We ran Boltzmann equation in the hybrid HSE06 on MgBe2Te3 in Cc and found that its relative coherence contribution to the lattice thermal conductivity at 300 K (BTE, HSE06) is 0.69 %, its maximum-to-minimum directional phonon thermal conductivity ratio at 300 K from HSE06 is 1.08, its HSE06 lattice thermal conductivity along the least conductive direction at 300 K is 15.42 W/mK, its mean fractional phonon linewidth ⟨Γ/ω⟩ at T = 300 K from HSE06 is 0.5 % and its average lattice thermal conductivity at 300 K from the Boltzmann transport equation (HSE06) is 16.17 W/mK. We ran Boltzmann equation in the hybrid HSE06 on Al4SiC4 in P63mc and found that its relative coherence contribution to the lattice thermal conductivity at 300 K (BTE, HSE06) is 1.03 %, its highest-to-lowest directional ratio of lattice thermal conductivity κ_l at 300 K obtained by solving the BTE with HSE06 is 1.61, its smallest eigenvalue of κ_lat (HSE06, phonon BTE, T = 300 K) is 21.69 W/mK, its HSE06-BTE average phonon linewidth normalized by frequency at 300 K is 0.85 % and its κ_l,avg (HSE06, T = 300 K) is 30.54 W/mK. When CdSb-type zinc monoarsenide is calculated with Boltzmann equation in the hybrid HSE06, the relative coherence contribution to the lattice thermal conductivity at 300 K (BTE, HSE06) is 6.43 %, the highest-to-lowest directional ratio of lattice thermal conductivity κ_l at 300 K obtained by solving the BTE with HSE06 is 1.21, the smallest eigenvalue of κ_lat (HSE06, phonon BTE, T = 300 K) is 2.86 W/mK, the HSE06-BTE average phonon linewidth normalized by frequency at 300 K is 3.60 % and the κ_l,avg (HSE06, T = 300 K) is 3.2 W/mK. Experimentally, it has a thermal conductivity of 2 W/(m K) (295 K, total conductivity measured at 2-400 K). We ran Boltzmann equation in the hybrid HSE06 on Ca2ZrO4 in Pbam and found that its relative coherence contribution to the lattice thermal conductivity at 300 K (BTE, HSE06) is 5.52 %, its highest-to-lowest directional ratio of lattice thermal conductivity κ_l at 300 K obtained by solving the BTE with HSE06 is 2.14, its smallest eigenvalue of κ_lat (HSE06, phonon BTE, T = 300 K) is 6.03 W/mK, its mean fractional phonon linewidth ⟨Γ/ω⟩ at T = 300 K from HSE06 is 2.2 % and its average lattice thermal conductivity at 300 K from the Boltzmann transport equation (HSE06) is 8.40 W/mK. We ran Boltzmann equation in the hybrid HSE06+D3 on Ge3Te4 in R-3m (remark: relaxed again to a c axis 7% shorter than its try's) and found that its relative coherence contribution to the lattice thermal conductivity at 300 K (BTE, HSE06) is 6.78 % and its HSE06-BTE average phonon linewidth normalized by frequency at 300 K is 1.84 %. When Sc2CuSe in Cmcm is calculated with Boltzmann equation in the hybrid HSE06, the relative coherence contribution to the lattice thermal conductivity at 300 K (BTE, HSE06) is 4.64 % and the mean fractional phonon linewidth ⟨Γ/ω⟩ at T = 300 K from HSE06 is 1.3 %. When NaPt2Se3 in P63mc is calculated with Boltzmann equation in the hybrid HSE06, the relative coherence contribution to the lattice thermal conductivity at 300 K (BTE, HSE06) is 6.31 %, the highest-to-lowest directional ratio of lattice thermal conductivity κ_l at 300 K obtained by solving the BTE with HSE06 is 10.68, the smallest eigenvalue of κ_lat (HSE06, phonon BTE, T = 300 K) is 0.32 W/mK, the HSE06-BTE average phonon linewidth normalized by frequency at 300 K is 2.32 % and the κ_l,avg (HSE06, T = 300 K) is 2.38 W/mK. When melilite-type Y2Be2GeO7 is calculated with Boltzmann equation in the hybrid HSE06, the relative coherence contribution to the lattice thermal conductivity at 300 K (BTE, HSE06) is 11.97 %, the mean fractional phonon linewidth ⟨Γ/ω⟩ at T = 300 K from HSE06 is 2.4 % and the average lattice thermal conductivity at 300 K from the Boltzmann transport equation (HSE06) is 4.69 W/mK. We ran Boltzmann equation in the hybrid HSE06 on mullite-type Al5O6(BO3) and found that its relative coherence contribution to the lattice thermal conductivity at 300 K (BTE, HSE06) is 7.56 %, its highest-to-lowest directional ratio of lattice thermal conductivity κ_l at 300 K obtained by solving the BTE with HSE06 is 1.70, its smallest eigenvalue of κ_lat (HSE06, phonon BTE, T = 300 K) is 6.88 W/mK, its HSE06-BTE average phonon linewidth normalized by frequency at 300 K is 1.15 % and its κ_l,avg (HSE06, T = 300 K) is 9.4 W/mK. As measured, it has a thermal conductivity of 4.96 W/(m K) (ceramic, 298 K, 99% dense). We ran Boltzmann equation in the hybrid HSE06 on CuZn2GaTe4 in I-42m and found that its relative coherence contribution to the lattice thermal conductivity at 300 K (BTE, HSE06) is 1.26 %, its highest-to-lowest directional ratio of lattice thermal conductivity κ_l at 300 K obtained by solving the BTE with HSE06 is 1.04, its smallest eigenvalue of κ_lat (HSE06, phonon BTE, T = 300 K) is 10.51 W/mK, its HSE06-BTE average phonon linewidth normalized by frequency at 300 K is 1.06 %, its average lattice thermal conductivity at 300 K from the Boltzmann transport equation (HSE06) is 10.67 W/mK and its average lattice thermal conductivity at 300 K for a grain size of 20 nm (HSE06) is 2.2 W/mK. We ran Boltzmann equation in the hybrid HSE06 on monoclinic Cu2SiS3 in Cc and found that its relative coherence contribution to the lattice thermal conductivity at 300 K (BTE, HSE06) is 6.26 %, its highest-to-lowest directional ratio of lattice thermal conductivity κ_l at 300 K obtained by solving the BTE with HSE06 is 1.34, its HSE06 lattice thermal conductivity along the least conductive direction at 300 K is 2.47 W/mK, its HSE06-BTE average phonon linewidth normalized by frequency at 300 K is 4.79 % and its average lattice thermal conductivity at 300 K from the Boltzmann transport equation (HSE06) is 2.77 W/mK. Experiment gives it a thermal conductivity of 1.2 W/(m K) (low-temperature allotrope, polycrystal, 298 K). When Gd2H4S in R-3m is calculated with Boltzmann equation in the hybrid HSE06, the relative coherence contribution to the lattice thermal conductivity at 300 K (BTE, HSE06) is 0.59 % and the HSE06-BTE average phonon linewidth normalized by frequency at 300 K is 1.23 %.